DFT results

- Ca5Ga2As6 [Pbam]: PBEsol mean atomic volume 23.4 Å³ per atom [experiment: volume 23.90 Å³/atom (diffraction)]
- Mn3FeSb4 [P2/m]: PBE mean atomic volume 19.6 Å³ per atom